Simulation summary

- rhombohedral LaAlO3: SevenNet-l3i5+D3(BJ) (machine-learned potential) volume 10.9 Å³ per atom [lab value: volume = 11.05 Å³/atom (diffraction)]
- trigonal In2SeS (P3m1): MACE-MPA-0+D3(BJ) (machine-learned potential) volume 28.7 Å³ per atom
- monoclinic KBS2 (Cm), at a pressure of 5 GPa: PBE (remark: doubtful: it relaxed to a cell whose proportions differ from the given one's by over 8%) volume 20.3 Å³ per atom [lab value: KBS2 (R-3c) at ambient pressure: volume = 24.41 Å³/atom (diffraction)]
- Al2Mo (P-3m1): PBEsol volume 14.9 Å³ per atom
- scheelite ThGeO4: LDA volume 12.5 Å³ per atom [lab value: ThGeO4 (I41/amd): volume = 14.24 Å³/atom (diffraction)]
- B2 LuMg (Pm-3m): r2SCAN volume 25.7 Å³ per atom [lab value: volume = 25.33 Å³/atom (diffraction)]
- rhombohedral Al2Se2Te (R3m): rev-vdW-DF2 volume 23.5 Å³ per atom
- stannite-type Cu2HgSiTe4: LDA volume 26.7 Å³ per atom